First-principles data

B3Si (Imma) was studied in HISS, where its computed widest gap near the Fermi level equals 2.514 eV and its computed gap between filled and empty levels equals 2.514 eV. In the lab, it shows a band gap of 2.0 eV (diffuse reflectance).

Within optB88-vdW, a potassium dopant on a sodium site in NaLiZnO2 (P3m1, no. 156) (1 in 9) is found to have a computed widest gap near the Fermi level of 1.777 eV and a computed gap between filled and empty levels of 1.777 eV.